DFT results

When CuBe2BS4 (space group I-42m, No. 121) is calculated with HSE, the calculated least direct gap is 3.51 eV, the density is 3.22 g/cm³ and the energy above competing phases is 0 meV/atom.
When Fe2Ga (space group Cmmm, No. 65) is calculated with r²SCAN, the shear modulus is 50 GPa and the Young's modulus is 135 GPa.
We ran a fit to the RPA's screening (on r2SCAN's bands) on Zn2HfTiN4 (space group Pc, No. 7) and found that its inverse range of the screening is 1.45 Å⁻¹.
We ran HSE on ZnBe4Se5 (space group R3m, No. 160) and found that its calculated band gap is 3.0 eV.
We ran HSE on Ag2BeSiO4 (space group P1, No. 1) and found that its calculated band gap is 2.6 eV.
When Ag3TaSe4 (space group P-43m, No. 215) (temperature: 900, carriers: electrons, doping: 19) is calculated with strained cells' stresses (r2SCAN+rVV10), the longitudinal modulus, as AMSET was given it is 36 GPa.
We ran G0W0@r2SCAN on MgZn2Ti2Nb2O12 (space group R-3, No. 148) (start: r²SCAN) and found that its least direct gap by G0W0 from r2SCAN is 5.36 eV and its excess of the least direct gap over the band gap by G0W0 from r2SCAN is 0.06 eV.
We ran Meep, on r2SCAN on Ta3Ge (space group P42/n) (gap: HSE06, wavelength: 193, period: 100, width: 30, height: 150) and found that its wire-grid extinction ratio at 193 nm is 26.0 dB and its wire-grid transmittance at 193 nm is 30 %.
We ran r2SCAN+rVV10 on Li2ZnIn4Se4S2 (space group P-3m1) and found that its density is 4.75 g/cm³, its energy above competing phases is 32 meV/atom and its cohesive energy is 3.36 eV/atom.
We ran B3LYP on TiO2 (space group C2/m, No. 12) and found that its electronic permittivity is 4.01, its lowest optical vibration at Γ is -27 cm⁻¹ and its highest vibration at Γ, with the longitudinal shift is 873 cm⁻¹. Experimentally, TiO2 (rutile, P42/mnm) has an electronic permittivity of 7.37 (weighted mean over directions).
We ran r2SCAN+rVV10 on a (11-20)-oriented surface of GaSi2Se (space group P3m1, No. 156) and found that its surface energy is 1.3 J/m2.
We ran r²SCAN on a (101)-oriented surface of PdS (space group P42/mmc, No. 131) and found that its ionization energy is 5.7 eV.
We ran r²SCAN on ZnSiO3 (space group Pnma, No. 62) and found that its volume is 8 Å³/atom. Measurements on ZnSiO3 (C2/c) find a volume of 11.05 Å³/atom (diffraction).
We ran r²SCAN on InBi (space group P63/mmc, No. 194) and found that its volume is 30 Å³/atom. Measurements on InBi (P4/nmm) find a volume of 29.88 Å³/atom (diffraction).
When Bi2Nb3Te5 (space group R3m, No. 160) is calculated with r2SCAN+rVV10, the density is 8.96 g/cm³, the energy above competing phases is 25 meV/atom and the cohesive energy is 4.21 eV/atom.
When IrPtSi (space group P4/nmm, No. 129) is calculated with r²SCAN, the shear modulus is 87 GPa and the Young's modulus is 235 GPa.
We ran r²SCAN on Nd2Cd6O9 (space group P-31m, No. 162) (remark: 4f moments left out) and found that its net magnetic moment is 0.0 μB/atom.
When Sr2LaAlGe2O9 (space group Cmcm, No. 63) is calculated with HSE, the calculated least direct gap is 5.16 eV.
When CaSiTeO6 (space group P312, No. 149) is calculated with DD-r2SCANH with spin-orbit coupling, the calculated band gap is 7.2 eV.
When LiPdGa (space group P-3m1, No. 164) is calculated with r²SCAN, the calculated band gap is 0.0 eV.
When Ba2Gd2O5 (space group P4mm, No. 99) is calculated with r²SCAN, the largest atomic moment is 6.80 μB, the magnetisation is 0.00 T and the lead of parallel spins over the best other order is -2 meV per magnetic atom.
When MgGa2O4 (space group Fd-3m, No. 227) (temperature: 300) is calculated with Boltzmann equation in PET-MAD, on a structure that the potential relaxed and DFT didn't, the mean lattice thermal conductivity at 300 K by the Boltzmann equation in a learned potential is 20.77 W/(m K), the lattice thermal conductivity in its best direction at 300 K by the Boltzmann equation in a learned potential is 20.77 W/(m K), the lattice thermal conductivity in its worst direction at 300 K by the Boltzmann equation in a learned potential is 20.77 W/(m K), the ratio of the best direction's lattice thermal conductivity to the worst's at 300 K by the Boltzmann equation in a learned potential is 1.00, the mean lattice thermal conductivity with one isotope of each element at 300 K by the Boltzmann equation in a learned potential is 21.06 W/(m K) and the mean width of the phonons, as a share of their frequency, at 300 K by the Boltzmann equation in a learned potential is 1.47 %. As measured, it has a thermal conductivity of 16.26 W/(m K) (spinel, single crystal, 298 K).
We ran the Bethe-Salpeter equation for an X-ray absorption spectrum (on r2SCAN's bands) on SrBi2O6 (space group P-31m) and found that its cross-section at the first peak of the O K edge by the Bethe-Salpeter equation is 2.59 Mb.
We ran Boltzmann transport at a constant relaxation time (r2SCAN's bands fitted to HSE06's, with spin-orbit coupling) on Li3Sr2NbP4 (space group P-3m1, No. 164) (temperature: 900, bands: hse06, doping: 19) and found that its Seebeck coefficient with 10¹⁹ electrons per cm³ at 900 K from the bands alone is -394 μV/K, its conductivity mass with 10¹⁹ electrons per cm³ at 900 K is 0.52 mₑ, its complexity factor with 10¹⁹ electrons per cm³ at 900 K is 1.6, its peak power factor with electrons at 900 K for 10 fs is 29.2 μW/(cm K²), its peak power factor with electrons at 900 K for 10 fs along the best axis is 35.7 μW/(cm K²) and its ratio of the best axis's peak power factor with electrons at 900 K to the worst axis's at that doping is 1.4.
We ran r²SCAN on NiIrSi (space group F-43m, No. 216) and found that its rise of the highest Raman-active line for 1% of linear compression is 21.8 cm⁻¹.
When Cs3In5Cl12 (space group Im-3m, No. 229) is calculated with r2SCAN+rVV10, from the Fermi surface, the mean plasma frequency is 2.99 eV.
We ran r2SCAN+U on Na4CaFe3(PO4)4 (space group P-1, No. 2) and found that its density is 3.52 g/cm³ and its energy above competing phases is 7 meV/atom.
We ran r²SCAN on Cu2SiO3 (space group Cmc21, No. 36) and found that its lattice thermal conductivity along a at 300 K by the Boltzmann equation in r2SCAN is 4.68 W/(m K), its lattice thermal conductivity along b at 300 K by the Boltzmann equation in r2SCAN is 2.84 W/(m K), its lattice thermal conductivity along c at 300 K by the Boltzmann equation in r2SCAN is 3.51 W/(m K), its free path beyond which half of the heat is carried at 300 K by the Boltzmann equation in r2SCAN is 5.6 nm, its mean lattice thermal conductivity with one isotope of each element at 300 K by the Boltzmann equation in r2SCAN is 3.70 W/(m K) and its share of the heat-carrying phonons' scattering that is by four-phonon collisions at 300 K by the Boltzmann equation in r2SCAN is 21.0 %.
When AgZn3 (space group Pm-3m, No. 221) is calculated with r²SCAN, the root-mean-square Fermi velocity is 13.98 10⁵ m/s, the plasma frequency along a is 9.41 eV, the plasma frequency along b is 9.41 eV and the plasma frequency along c is 9.41 eV.
We ran r2SCAN+U on NiMn(BO3)2 (space group R-3, No. 148) and found that its net magnetic moment is 0.1 μB/atom.
When HfTaZnGa4Ge (space group Pmm2) is calculated with the RPA on formation and cohesion (on r2SCAN's orbitals), the formation energy by the RPA is -0.28 eV per atom and the cohesive energy by the RPA is 4.06 eV per atom.
When ZnS (space group Pnma, No. 62) is calculated with r2SCAN+D4, the bulk modulus is 37 GPa. In the lab, ZnS (zincblende, F-43m) shows a bulk modulus of 77.6 GPa.